Computed values

At the r2SCAN level, the (301) face of Ga2BeSm2O7 in P-421m, no. 113 shows a surface energy of 1.36 J m-2.

At the PBE0 level, Zr8Si7O32As in I-4, no. 82 shows a cell volume per atom of 9.9 Å³ per atom.

At the r2SCAN level, the (21-30) face of Al5V in P6322, no. 182 shows a surface energy of 1.39 J m-2.

At the r2SCAN level, MnSiF6 in R-3, no. 148 shows a formation energy from the elements of -3.25 eV/atom.

According to r2SCAN+rVV10, SnCaSr in Pnma, no. 62 has a density of 3.95 g/cm^3, a ΔE vs. competing phases of -36 meV per atom and a cohesion energy of 3.35 eV/atom.

According to r2SCAN, Al2V3C in P4132, no. 213 has a formation energy from the elements of -0.47 eV/atom.

According to r2SCAN, Cu2BaSe2 in Pnma, no. 62 has a cell volume per atom of 21.7 Å³ per atom. When it is measured, the volume is 21.78 Å³/atom (diffraction).

At the revTPSS level, CaPd6Bi in P4/mmm shows a total magnetic moment per atom of 0.00 μB per atom.

According to r2SCAN+rVV10, Sc2LaO4 in Cmcm, no. 63 has a density of 5.50 g/cm^3, a ΔE vs. competing phases of 61 meV per atom, a cohesion energy of 7.09 eV/atom and a DOS at the Fermi level of 0.20 per eV per atom.

According to r2SCAN, NiPdSi2 in Pmn21 has a density of 6.85 g/cm^3, a ΔE vs. competing phases of 67 meV per atom, a cohesion energy of 4.95 eV/atom and a DOS at the Fermi level of 0.26 per eV per atom.

At the r2SCAN level, TaWB in Cmcm shows a formation energy from the elements of -0.41 eV/atom.

According to r2SCAN, the (11-23) surface of Mg2PdAl3 in R-3m has an E_vac − EF of 4.06 eV.

At the r2SCAN, over all directions level, AcH3 in Fm-3m, no. 225 shows an effective mass of electrons of 0.53 m₀.

At the r2SCAN level, Co3Hf in Pm-3m, no. 221 shows a cell volume per atom of 12.7 Å³ per atom.

At the RPA, on RPBE's structures level, the (111) face of Pd3Zr in Pm-3m, no. 221 shows a RPA adsorption energy of H of -0.56 eV.

According to r2SCAN+rVV10, Y5CuPb3 in P63/mcm has an incompressibility of 67 GPa.

According to r2SCAN, the (21-30) face of Ni3Zr2Si in P63/mmc, no. 194 (NM calculation) has a surface energy of 2.22 J m-2.

At the HSE06 level, PbLiI3 in P21/m, no. 11 shows a theoretical Eg (direct) of 3.42 eV.

According to r2SCAN+rVV10, Ca2Ba2As2O in I4/mmm, no. 139 has a total magnetic moment per atom of 0.00 μB per atom.

At the r2SCAN level, Th3AsN3 in R-3, no. 148 shows a total magnetic moment per atom of 0.00 μB per atom.

According to r2SCAN, LaNi2B2 in C2/c (face: (1 1 0)) has an E_surf of the energetically most favourable (110) termination of 0.99 J m-2 and a work function of the most stable (110) termination of 2.46 eV.

At the r2SCAN+rVV10 level, Gd2Ni2Sn in Immm shows a shear modulus of elasticity of 38 GPa and an elastic modulus (E) of 101 GPa.

According to r2SCAN, KPd6Se2 in P4/mmm has a total magnetic moment per atom of 0.00 μB per atom.

According to r2SCAN+U, MnCu7Lu24O48 in P-1, no. 2 has a formation energy from the elements of -3.15 eV/atom.

According to r2SCANh, Ag7Cd4PdGe4S16 in P1 has a formation energy from the elements of -0.46 eV/atom.

At the DD-r2SCANH with spin-orbit coupling level, CuYSrTe3 in Cmcm, no. 63 shows an energy by which the lowest direct gap exceeds the band gap with the DD-r2SCANH functional of 0.34 eV.

At the PBEsol level, Al4Fe3Mn in Im-3m, no. 229 shows a cell volume per atom of 11.7 Å³ per atom.

At the r2SCAN level, thiogallate-type Al2CdS4 shows a formation energy from the elements of -1.16 eV/atom.

According to r2SCAN, In2AgLi2 in R-3m, no. 166 has a formation energy from the elements of -0.28 eV/atom.

According to r2SCANh, Ca16ScSn14O48N in P-1, no. 2 (NM calculation) has a cell volume per atom of 12.4 Å³ per atom.

At the r2SCAN level, Ag5Pd6Sb in Pmmm, no. 47 shows a density of 11.05 g/cm^3, a ΔE vs. competing phases of 9 meV per atom, a cohesion energy of 3.65 eV/atom and a DOS at the Fermi level of 0.35 per eV per atom.

According to r2SCAN+D4, WTeSe in C2/m, no. 12 has an E_exfol of 18.5 meV Å⁻², a single-layer E_vac − E_VBM (E_vac − EF for a metal) of 4.694 eV, an areal magnetization of an isolated monolayer of 0 μB per nm², a theoretical band gap increase from bulk to freestanding monolayer of 0.00 eV and a ΔE_vac across an isolated layer of 0.00 eV.